Benchmark for rock-salt ScN (Fm-3m)

Band gap: calculated: GW (G₀W₀@PBE) 0.73 eV; HSE06 hybrid DFT 0.91 eV; PBE0 1.57 eV; r²SCAN0 1.84 eV; HISS 1.47 eV; r²SCAN-L 0.20 eV; PW91+SOC 0.00 eV; HSE06+D3 0.84 eV; DFT-LDA 0.00 eV; r2SCAN meta-GGA 0.33 eV; GW (G₀W₀@r²SCAN) 1.09 eV; DFT (PBE) 0.00 eV; LDA (VWN)+SOC 0.00 eV; DD-r²SCANH 0.88 eV | lab: 0.9 eV; 1.2 eV (rock salt, ARPES)
Debye temperature: calculated: DFT-LDA 926.6 K; r2SCAN meta-GGA 914.3 K; revTPSS 906.6 K; RPBE 854.7 K; PW91 883 K; CHGNet 0.3.0 (machine-learned potential) 586.5 K; DFT (PBE) 880.3 K; PET-OMat-S+D3(BJ) (machine-learned potential) 892.9 K; vdW-DF2 840.8 K; PET-OMAD-S+D3(BJ) (machine-learned potential) 922.4 K; SevenNet-0 (machine-learned potential) 711.5 K; r²SCAN+D3(BJ) 925 K; DFT (PBEsol) 905.7 K; optB86b-vdW 901.6 K | lab: 721 K
Formation energy: calculated: revPBE -1.747 eV/atom; PET-OMATPES (a learned potential that was trained on r²SCAN), at its own relaxed structure and not DFT's -2.157 eV/atom; MS-B86bl -1.854 eV/atom; HSE06 hybrid DFT -2.07 eV/atom; BLYP -1.959 eV/atom; DFT (PBE) -1.918 eV/atom; r2SCAN meta-GGA -2.182 eV/atom; DFT (PBEsol) -2.094 eV/atom; vdW-DF3-opt2 -2.164 eV/atom; MACE-MPA-0 (machine-learned potential) -1.964 eV/atom; TPSS -2.026 eV/atom; PET-OMat-S (machine-learned potential) -1.972 eV/atom; DFT-LDA -2.323 eV/atom; PBE0 -2.078 eV/atom | lab: -285 kJ/mol, or -1.48 eV/atom (formation enthalpy, 298 K); -284.5 kJ/mol, or -1.474 eV/atom (formation enthalpy, single crystal, 298 K); -297.9 kJ/mol, or -1.544 eV/atom (formation enthalpy, NaCl type, 298 K)